1. Ca3CdO4 [Cmmm]: DFT (r2SCAN) shear modulus of elasticity 71 GPa, elastic modulus (E) 179 GPa
2. NiAs-type NiBi [P63/mmc]: DFT-PBEsol formation enthalpy -0.05 eV per atom; vs lab value: formation enthalpy = -7.4 kJ/mol (298.15 K, solution calorimetry in liquid Bi)
3. Ti3MoB4 [Amm2]: DFT (r2SCAN) magnetic moment 0.00 μB per atom
4. FeTe3O7Cl [P21/c]: r2SCAN+U+rVV10 calculated bandgap energy 2.55 eV
5. Ti3Co5 [Cmmm]: DFT (r2SCAN) theoretical density 7.23 g cm⁻³, ΔE vs. competing phases 28 meV/atom, E_coh 4.99 eV per atom, electronic density of states at the Fermi level N(EF) 0.45 per eV per atom
6. CaPbTi2O6 [Pmn21]: DFT (r2SCAN) volume per atom 11.8 A^3/atom
7. CrVO4-type InPO4 [Cmcm]: DFT (r2SCAN) theoretical density 4.78 g cm⁻³, ΔE vs. competing phases -60 meV/atom, E_coh 5.11 eV per atom; vs lab value: density = 4.9 g/cm³ (orthorhombic, 298 K)
8. LaV3O9 [C2221], (100)-oriented surface: DFT (r2SCAN) E_surf 0.38 J m-2